* Ni (I4/mmm, tetragonal), ε_biaxial = +1.5%, strain plane (001): PBE mean density of states in a window of roughly ±0.4 eV centred on EF 1.579 states/eV per atom, spin polarization near EF -67.04 %, largest single-site spin moment (m_max) 0.628 μ_B [measured: unstrained Ni (fcc, Fm-3m): ordered moment 0.6 μB (for Ni, 0 K, neutron diffraction)]
* C15 Laves phase BaPd2 (Fd-3m), Li substituting for Pd, 1 in 16: AM05 (remark: doubtful: it includes the strain energy of another functional's geometry) energy of substitution 0.88 eV
* Hf2Zr2CN3 (R-3m, rhombohedral), neutral nitrogen vacancy (V(N)) (next to 6 Zr), pure-element reservoirs, 32-atom supercell: optB88-vdW (remark: doubtful: it includes the strain energy of another functional's geometry) energy of formation 3.73 eV
* Ni3Te2 (P21/m), (010) surface, 7.5 Å film: PBEsol work function 4.72 eV
* Ga3AlN3P (Cm, monoclinic): r2SCAN+rVV10 E_f -0.63 eV atom⁻¹
* Ge4SnSiN8 (Pm, monoclinic): r2SCAN (remark: doubtful: it includes the strain energy of another functional's geometry) energy relative to the composition-weighted average of Ge2SiN4 and Ge2SnN4 in their P21/m forms 50.68 meV/atom
* Ga2Te5 (100) (I4/m, tetragonal), slab thickness = 3.9 Å: r2SCAN+D3(BJ) work function 5.78 eV
* Mo2S3Se (C2/m, monoclinic), nanosheet, 1 monolayer: r2SCAN+D3(BJ) (remark: doubtful) ionization energy 5.76 eV
* Sc3InN4 (11-20) (R-3m, rhombohedral), slab thickness = 6.4 Å: PBEsol ⟨dNN⟩ 2.088 Å, slab thickness d between the centres of the outermost atoms 4.816 Å, minimum interatomic distance 2.048 Å
* AlBSb2 (R3m, rhombohedral), neutral aluminum vacancy (V(Al)), pure-element reservoirs, 28-atom supercell: r2SCAN energy of formation 1.04 eV
* CuPt-ordered Ga2PAs (11-20), slab thickness = 4.0 Å: HSE06@PBE conduction band minimum below the vacuum level 3.39 eV
* InAlP2 (Cm): revPBE computed energy band gap 1.48 eV [measured: In0.5Al0.5P (zincblende random alloy, F-43m): smallest direct gap 2.6 eV (film, low-temperature optical absorption)]
* TiTa2W3 (P2/m, monoclinic): EAM (force field) softest optical mode frequency at q = 0 (negative if unstable) 76.33 cm-1
* Ga3AsSb2 (I-4m2, tetragonal): r2SCAN computed largest energy gap near the Fermi level 0.280 eV, computed electronic gap between occupied and empty levels 0.280 eV
* ScInN2 (110) (P4/mmm, tetragonal), slab thickness = 4.6 Å: PBEsol ⟨dNN⟩ 2.181 Å, slab thickness d between the centres of the outermost atoms 2.384 Å, minimum interatomic distance 2.084 Å
* KFeCl4 (P21/c, monoclinic), sulfur-on-chlorine substitution (S(Cl)) (site 2 of 4), 1 out of 16: MACE-MPA-0 (machine-learned potential) energy of substitution 2.23 eV
* PtPdGeSi (Pm), neutral Ge vacancy (next to 2 Pd, 4 Pt and 2 Si), 32-atom cell: r2SCAN mean density of states in a window of roughly ±0.4 eV centred on EF 0.234 states/eV per atom
* RbSb2S4 (P-1, triclinic): PET-MAD-S 1.6+D3(BJ) (machine-learned potential) (remark: doubtful: it relaxed to a cell whose proportions differ from the given one's by over 8%) ΘD (elastic) 182.1 K
* PTeAsSe2 (Cm, monoclinic): LDA (remark: doubtful: the gap is so narrow that the bands may be crossed or inverted) computed minimum direct energy gap 0.174 eV
* bct Sn (I4/mmm, tetragonal): PET-OMAD-S (machine-learned potential) volume per atom 26.2 Å³ per atom [measured: volume 29.51 Å³/atom (diffraction)]
* NiCu4 (C2/m, monoclinic): PBE computed energy band gap 0.00 eV [measured: Cu0.8Ni0.2 (alloy): band gap 0 eV (metallic, no gap)]
* Al4AsSb3 (Cm, monoclinic): SevenNet-0 (machine-learned potential) shear modulus (VRH average) 19.46 GPa, aggregate Young's modulus Y (VRH) 51.94 GPa, νH 0.334, HV (empirical estimate) 2.939 GPa, vL (polycrystal) 4.411 km s⁻¹, transverse elastic wave velocity in the polycrystal 2.202 km s⁻¹
* perovskite Ti3AlC, lanthanum-on-titanium substitution (La(Ti)), 1 out of 24: PBEsol mean density of states in a window of roughly ±0.4 eV centred on EF 0.659 states/eV per atom
* SnSi2Ge3N8 (Pm, monoclinic): PBEsol ρ_calc 4.900 g/cm³, ⟨dNN⟩ 1.800 Å, a-axis length 7.869 Å, b 3.077 Å, c lattice constant 7.983 Å, angle β between the conventional lattice vectors a and c 117.7 °